Task: estimate the SevenNet-l3i5 (machine-learned potential) result for ScRhGa (space group No. 62).
Answer: volume 17.2 Å³ per atom

Task: estimate the evGW0@r2SCAN result for K<sub>2</sub>TaNbO<sub>6</sub> (space group No. 8) (+2% uniaxial strain along [001]).
Answer: calculated band gap 3.64 eV
Experiment gives unstrained KTa0.5Nb0.5O3 (alloy) a band gap of 3.6 eV.

Task: estimate the HSE06 result for Pb<sub>5</sub>SnTe<sub>6</sub> (space group No. 12).
Answer: calculated smallest direct gap 0.910 eV

Q: What does r²SCAN give for Sr<sub>2</sub>Mn<sub>3</sub>Sb<sub>2</sub>O<sub>2</sub> (space group No. 139) (spins ferromagnetic)?
A: The lattice constant a is 4.231 Å, the lattice constant c is 20.31 Å, the density is 5.624 g/cm³ and the mean distance to the nearest neighbour is 2.525 Å.
Experiment gives Sr2Mn3Sb2O2 (I4/mmm) a = 4.262 Å.

Task: estimate the GGA-PBEsol result for Ti<sub>2</sub>Cr<sub>2</sub>CN<sub>3</sub> (space group No. 35) (+0.5% uniaxial strain along [001]).
Answer: net moment 0.00 μB per atom

Task: estimate the r²SCAN result for HfTiRh<sub>6</sub> (space group No. 123) (-1.2% biaxial strain in the (001) plane).
Answer: lattice constant a 5.419 Å, lattice constant c 3.900 Å, density 12.23 g/cm³, mean distance to the nearest neighbour 2.680 Å, shortest distance from Hf to its first shell of neighbours 2.709 Å and longest distance from Hf to its first shell of neighbours 2.762 Å

Task: estimate the HISS result for Pb<sub>2</sub>SnS<sub>3</sub> (space group No. 71) (started as Imm2).
Answer: calculated band gap 0.53 eV

Q: What does r2SCAN+rVV10 give for TaReTe<sub>4</sub> (space group No. 59)?
A: The energy of formation is -0.25 eV per atom.

Task: estimate the r²SCAN result for FeScSrBaO6 (space group F-43m) (remark: not the ground state).
Answer: volume 12.3 Å³ per atom

Q: What does HSE06 give for PtNi<sub>3</sub>S<sub>6</sub> (space group No. 155) (remark: doubtful: it includes the strain energy of another functional's geometry)?
A: The energy of formation is -0.26 eV per atom.

Q: What does rev-vdW-DF2 give for CoCl2 (space group Fm-3m) (remark: not the ground state)?
A: The net moment is 1.00 μB per atom.

Q: What does PET-OMat-S (machine-learned potential) give for In3Ga2AlP6 (space group Pm) (remark: without LO-TO splitting)?
A: The top optical phonon is 421 cm⁻¹.

Task: estimate the rev-vdW-DF2 result for LaPtGe<sub>2</sub>Si (space group No. 107) (remark: without LO-TO splitting).
Answer: top optical phonon 354 cm⁻¹

Q: What does r²SCAN give for Ta<sub>3</sub>TiC<sub>2</sub>Ge<sub>2</sub> (space group No. 156)?
A: The bulk modulus is 205 GPa.

Q: What does GGA-PBEsol give for PdNi<sub>2</sub>Al (space group No. 123)?
A: The elastic constant C12 is 172.8 GPa, the elastic constant C13 is 160.9 GPa, the elastic constant C33 is 260.9 GPa, the elastic constant C44 is 125.2 GPa, the largest spin moment on one atom is 0.299 μB and the Poisson's ratio (Hill average) is 0.313.

Q: What does GGA-PBEsol give for Rh<sub>4</sub>Fe (space group No. 166) (at 4 GPa)?
A: The change in volume is -1.446 %.